Computed values

BIr3Sc in Pm-3m, #221 was studied in r2SCAN, where its n(Sc 3d) per atom summed over filled states equals 1.7, its centroid of the occupied Sc 3d PDOS (E_F = 0) equals -3.13 eV, its n(Ir 5d) per atom summed over filled states equals 7.9, its centroid of the occupied Ir 5d PDOS (E_F = 0) equals -3.52 eV, its n(B 2p) per atom summed over filled states equals 2.6 and its centroid of the occupied B 2p PDOS (E_F = 0) equals -6.04 eV.
C2SiV3 in P63/mmc, #194 was studied in r2SCAN, where its intensity reflection coefficient at 450 nm equals 44 %, its intensity reflection coefficient at 550 nm equals 39 %, its intensity reflection coefficient at 633 nm equals 46 % and its intensity reflection coefficient at 650 nm equals 46 %.
Measurements on Ga2SeTe2 (defect zincblende, aperiodic 2D vacancy structures, F-43m) find a bulk modulus of 38 GPa (powder, 300 K, high-pressure X-ray diffraction in diamond anvil cell). Ga2SeTe2 in Cc, #9 was studied in r²SCAN+rVV10, where its bandgap pressure coefficient α_P equals -71.9 meV/GPa, its calculated band gap volume deformation potential equals 2.15 eV, its calculated V(∂E_g^dir/∂V) equals 2.15 eV and its bulk modulus (K) equals 29.8 GPa.
Within r2SCAN, Mg2MnTe3 in Cc, #9 is found to have an antiferromagnetic-to-paramagnetic transition temperature of 17 K, a magnetic ordering temperature in the mean-field approximation of 104 K, a Curie–Weiss temperature of -106 K, a spin wave (SW) bandwidth W_SW of 11 meV and a largest spin-wave velocity of 6.6 km/s.
Ac2Cs3PrTe6 in C2/m, #12 was studied in r²SCAN+rVV10 shifted to the HSE06 gap, where its refractive index extrapolated to infinite wavelength equals 2.36, its ε_∞ equals 5.56, its index of refraction at 589 nm equals 2.60, its double refraction at long wavelengths equals 0.099, its birefringence value (Δn) at λ = 589 nm equals 0.170 and its energy at which direct absorption first reaches 1 per micrometre equals 2.74 eV.
C10H9NO in P21 was studied in r²SCAN+rVV10, where its n(N 2p) per atom summed over filled states equals 3.5 and its barycentre of the filled part of the N 2p band referenced to the valence band edge E_v equals -2.50 eV.
C6H8KNO4 in C2/c, #15 was studied in r²SCAN+rVV10, where its b-axis electron effective mass equals 4.9 m₀.
Within HSE06, BeCl3K in C2/m, #12 is found to have a calculated band gap of 7.24 eV.
Within r2SCAN, ScPt3Zn2 in P4/mmm is found to have a ρλ along the worst axis of 16.5 ×10⁻¹⁶ Ω m².
Within r2SCAN, AlCu2Pd6 in Fmmm, #69 is found to have an Al quadrupolar coupling constant C_Q (absolute value) of 1.80 MHz and a highest zero-field quadrupole resonance frequency of the Al nuclei of 0.538 MHz.
Ba3Pt4Ga4 in Cmcm was studied in r2SCAN, where its volume equals 23.9 Å^3/atom.
Ba2FeInO6 in Fm-3m was studied in r²SCAN+U, where its ΔE_f equals -2.18 eV/atom.
Li2O4SnZn in Pc, #7 was studied in r2SCAN, where its volume equals 11.8 Å^3/atom.
Within r2SCAN, BiCaPd14 in P4/mmm, #123 is found to have a mean atoms-in-molecules (AIM) charge on Ca of 1.32 e, a mean atoms-in-molecules (AIM) charge on Pd of -0.14 e and a mean atoms-in-molecules (AIM) charge on Bi of 0.69 e.
Within r²SCAN+rVV10, GeSe6Si2 in C2/c, #15 is found to have an average electron effective mass of 0.60 m₀.
Within r²SCAN+rVV10, Ba2BiHgP in P21/m, #11 is found to have a NN Hg–P separation of 2.47 angstrom, a NN Hg–Bi separation of 2.92 angstrom and a NN Ba–P separation of 3.04 angstrom.
Li2O6PtTe in Pnn2, #34 was studied in r2SCAN, where its n(O 2p) per atom summed over filled states equals 5.0 and its barycentre of the filled part of the O 2p band referenced to the valence band edge E_v equals -3.52 eV.
C2SnTeZr4 in P-6m2, #187 was studied in r2SCAN, where its ε_2^inter(3 eV) equals 12 and its ε_2^inter(5 eV) equals 11.
CSnZr2 MAX phase was studied in r2SCAN, where its mean atoms-in-molecules (AIM) charge on Zr equals 1.61 e, its mean atoms-in-molecules (AIM) charge on Sn equals -1.00 e and its mean atoms-in-molecules (AIM) charge on C equals -2.21 e.
Pt3Sb4U3 in I-43d, #220 was studied in r2SCAN, where its mean atoms-in-molecules (AIM) charge on U equals 1.69 e, its mean atoms-in-molecules (AIM) charge on Pt equals -1.35 e and its mean atoms-in-molecules (AIM) charge on Sb equals -0.25 e.
C12H8Cl2FeN4 in P21/c, #14 was studied in r²SCAN+rVV10, where its average electron effective mass equals 3.40 m₀.
Within r2SCAN, CuGaSc4 in Cm, #8 is found to have a Sc 3d partial density of states at the Fermi level per eV per Sc atom of 0.57, a Cu 3d partial density of states at the Fermi level per eV per Cu atom of 0.075, a Ga 4s partial density of states at the Fermi level per eV per Ga atom of 0.015 and a Ga 4p partial density of states at the Fermi level per eV per Ga atom of 0.25.
Sc4P2Se in R-3m was studied in r2SCAN, where its Drude plasma frequency equals 2.53 eV, its square root of the mean-square Fermi velocity equals 3.36 ×10⁵ m/s, its ρλ equals 27.2 ×10⁻¹⁶ Ω m², its minimum unscreened plasma frequency equals 1.66 eV, its largest intraband plasma frequency equals 2.87 eV and its electrical resistivity times electron mean free path (ρ·λ) for transport along the best axis equals 21.2 ×10⁻¹⁶ Ω m².
LiHgPO4 in P-421m was studied in GW (G₀W₀@r²SCAN), where its calculated band gap equals 4.66 eV.